Simulation summary

Q: What does HSE06 give for Na$_2$BeTe$_2$ (Ibam, #72)?
A: The calculated smallest valence-to-conduction band separation at the same k-point is 3.16 eV.

Q: What does r2SCAN give for SrOI$_2$ (R3m, #160)?
A: The calculated smallest valence-to-conduction band separation at the same k-point is 1.60 eV.

Q: What does HSE06 give for GeNb$_2$O$_6$ (Cc, #9)?
A: The calculated smallest valence-to-conduction band separation at the same k-point is 2.74 eV.

Task: estimate the HSE06 result for K2PbP4O12 (I-4).
Answer: calculated smallest valence-to-conduction band separation at the same k-point 6.82 eV

Q: What does HSE06 give for CsGaOBr$_2$ (Pbcm, #57)?
A: The calculated smallest valence-to-conduction band separation at the same k-point is 4.73 eV.

Task: estimate the HSE06 result for NaBiSe$_2$ (Fdd2, #43).
Answer: calculated smallest valence-to-conduction band separation at the same k-point 1.47 eV

Q: What does r2SCAN+rVV10 give for CsInPo$_2$ (C2/c, #15)?
A: The calculated smallest valence-to-conduction band separation at the same k-point is 1.42 eV.

Q: What does HSE06 give for Cs$_2$GaF$_5$ (P4/mmm, #123)?
A: The calculated smallest valence-to-conduction band separation at the same k-point is 7.86 eV.

Q: What does r2SCAN give for KSrBi (P6$_3$/mmc, #194)?
A: The calculated smallest valence-to-conduction band separation at the same k-point is 0.30 eV.

Q: What does HSE06+D3 give for NaCdSb (Pnma, #62)?
A: The calculated smallest valence-to-conduction band separation at the same k-point is 0.52 eV and the density ρ is 5.69 g/cm³.

Task: estimate the HSE06 result for LiSn(CN$_2$)N (P3m1, #156).
Answer: calculated smallest valence-to-conduction band separation at the same k-point 0.91 eV, density ρ 3.87 g/cm³ and energy relative to competing phases 268 meV atom⁻¹

Task: estimate the HSE06 result for K2SiF6 (P-3m1).
Answer: calculated smallest valence-to-conduction band separation at the same k-point 10.04 eV
Experiment gives K2SiF6 (Fm-3m) an optical gap of 9.6 eV (powder, 7.3 K, exciton peak in synchrotron VUV luminescence excitation spectrum).

Task: estimate the HSE06 result for BiTeI (P3m1, #156).
Answer: calculated smallest valence-to-conduction band separation at the same k-point 1.73 eV
In the lab, BiTeI (P-3m1) shows a band gap of 0.38 eV.

Q: What does HSE06 give for ZnTiN$_2$ (Pmc2$_1$, #26)?
A: The calculated smallest valence-to-conduction band separation at the same k-point is 3.74 eV.

Task: estimate the HSE06 result for KSeCN (P2$_1$/c, #14).
Answer: calculated smallest valence-to-conduction band separation at the same k-point 4.95 eV

Q: What does HSE06 give for orthorhombic HgO?
A: The calculated smallest valence-to-conduction band separation at the same k-point is 2.96 eV and the calculated E$_g$^SOC is 2.52 eV.
Experimentally, it has a band gap of 2.2 eV.

Q: What does r2SCAN give for SrLuTcH$_6$ (F$\bar{4}$3m, #216)?
A: The calculated smallest valence-to-conduction band separation at the same k-point is 2.54 eV.

Q: What does HSE06 give for K$_2$LuF$_5$ (Cmcm, #63)?
A: The calculated smallest valence-to-conduction band separation at the same k-point is 8.64 eV.

Q: What does HSE06 give for CsNbO$_3$ (Pbcm, #57)?
A: The calculated smallest valence-to-conduction band separation at the same k-point is 5.62 eV.

Q: What does HSE06 give for Cu2GeS3 (Cmc21)?
A: The calculated smallest valence-to-conduction band separation at the same k-point is 0.54 eV, the density ρ is 4.39 g/cm³ and the energy relative to competing phases is 21 meV atom⁻¹.
In experiments on Cu2GeS3 (Cc), the band gap is 1.59 eV (exciton photoluminescence). In experiments on Cu2GeS3 (low-temperature), the density is 4.46 g/cm³.

Q: What does HSE06 give for Cd3SCl4 (P3m1)?
A: The calculated smallest valence-to-conduction band separation at the same k-point is 2.96 eV.

Task: estimate the HSE06 result for Ba3CuZnSb3 (P-6).
Answer: calculated smallest valence-to-conduction band separation at the same k-point 0.71 eV

Q: What does HSE06 give for PbTiF$_6$ (F$\bar{4}$3m, #216)?
A: The calculated smallest valence-to-conduction band separation at the same k-point is 6.58 eV.

Task: estimate the HSE06 result for NaNbN$_2$ (Cm, #8).
Answer: calculated smallest valence-to-conduction band separation at the same k-point 2.58 eV